W7Mo (space group P-4m2); TPSS (remark: doubtful); density of states within about 0.2 eV of the Fermi energy 0.389 states/eV per atom
Ni₂Ti₂TaSi₃ (space group Pm, No. 6); LDA; density of states within about 0.2 eV of the Fermi energy 0.857 states/eV per atom
PbSnGe₂ (space group P4̄m2, No. 115), uniaxial ε_[100] = +1.5%, ε⊥ = 0; LDA; density of states within about 0.2 eV of the Fermi energy 0.072 states/eV per atom; energy difference ΔE with respect to the unstrained lattice 1.785 meV per atom; uniaxial normal stress (compression negative) 1.345 GPa
MgCu4Sn (space group F-43m), at 8 GPa; revTPSS (remark: doubtful); density of states within about 0.2 eV of the Fermi energy 0.144 states/eV per atom
CV₂ (space group P3̄m1, No. 164), +0.75% equibiaxial strain in (0001); PBEsol; density of states within about 0.2 eV of the Fermi energy 0.555 states/eV per atom; average electron speed at the Fermi level 2.169 10⁵ m/s; energy difference ΔE with respect to the unstrained lattice 2.073 meV per atom; average in-plane normal stress (+ tensile, − compressive) 4.032 GPa
PtNbSe₂Te₂ (space group P2/m, No. 10); LDA (remark: doubtful: it relaxed to a cell whose proportions differ from the given one's by over 8%); density of states within about 0.2 eV of the Fermi energy 0.612 states/eV per atom
cubic FeLaO₃, pressure: 7.5 GPa; r2SCAN; density of states within about 0.2 eV of the Fermi energy 0.322 states/eV per atom; spin polarisation near the Fermi level -42.39 %
VNb₂N₃ (space group P3̄m1, No. 164), pressure: 3 GPa; PBE; density of states within about 0.2 eV of the Fermi energy 0.594 states/eV per atom
ordered TiSi₀.₇₅Ge₀.₂₅ (space group P2/m, No. 10), +0.75% uniaxial deformation along [100]; PBE; density of states within about 0.2 eV of the Fermi energy 0.543 states/eV per atom; energy difference ΔE with respect to the unstrained lattice 0.204 meV per atom; uniaxial normal stress (compression negative) 0.752 GPa
Co (space group Fd3̄m, No. 227); PBE; density of states within about 0.2 eV of the Fermi energy 1.138 states/eV per atom; spin polarisation near the Fermi level -67.92 %; largest on-site spin moment 1.731 Bohr magnetons [observed: Co (P63/mmc): ordered moment = 1.71 μB (powder, for Co)]
SnCuAg₂ (space group I4̄m2, No. 119); AM05; density of states within about 0.2 eV of the Fermi energy 0.243 states/eV per atom
PtPd4RuSi3 (space group Pm); WC; density of states within about 0.2 eV of the Fermi energy 0.392 states/eV per atom
WS₂ (space group P3̄m1, No. 164); PBEsol; density of states within about 0.2 eV of the Fermi energy 0.392 states/eV per atom
AlIrMnTa (space group F4̄3m, No. 216); LDA (remark: doubtful); density of states within about 0.2 eV of the Fermi energy 0.044 states/eV per atom
WMoP2Br2 (space group P-6m2); LDA; density of states within about 0.2 eV of the Fermi energy 0.963 states/eV per atom
TiMoIr3Co3 (space group P-4m2); PBEsol; density of states within about 0.2 eV of the Fermi energy 0.680 states/eV per atom
tetragonal WSi₂, -2% uniaxial deformation along [100]; rev-vdW-DF2; density of states within about 0.2 eV of the Fermi energy 0.109 states/eV per atom; energy difference ΔE with respect to the unstrained lattice 6.768 meV per atom; uniaxial normal stress (compression negative) -8.006 GPa
RuAg (space group P-6m2); r2SCAN; density of states within about 0.2 eV of the Fermi energy 0.664 states/eV per atom; spin polarisation near the Fermi level -25.44 %
NbLuSe₄, two-dimensional crystal, uniaxially strained in-plane by +1.5%, normal to a shortest lattice vector; PBEsol; density of states within about 0.2 eV of the Fermi energy 0.151 states/eV per atom; energy difference ΔE with respect to the unstrained lattice 1.686 meV per atom; uniaxial stress (tension positive) 0.848 N/m
ordered Hf₀.₅Ti₀.₅IrSi₂ (space group Pm, No. 6), +2% equibiaxial strain in (001); PBEsol; density of states within about 0.2 eV of the Fermi energy 0.558 states/eV per atom; energy difference ΔE with respect to the unstrained lattice 8.848 meV per atom; average in-plane normal stress (+ tensile, − compressive) 4.765 GPa
PtPdTe4 (space group C2/m); PBEsol; density of states within about 0.2 eV of the Fermi energy 0.454 states/eV per atom
PtTaSe₄ (space group P2/m, No. 10); r2SCAN+rVV10; density of states within about 0.2 eV of the Fermi energy 0.523 states/eV per atom
Sc (space group R3̄m, No. 166), -1% equibiaxial strain in (0001); r2SCAN; density of states within about 0.2 eV of the Fermi energy 1.794 states/eV per atom; average electron speed at the Fermi level 2.156 10⁵ m/s
Pd₂PtTiSi₄ (space group Pm, No. 6), -1% uniaxial deformation along [010]; PBE; density of states within about 0.2 eV of the Fermi energy 0.538 states/eV per atom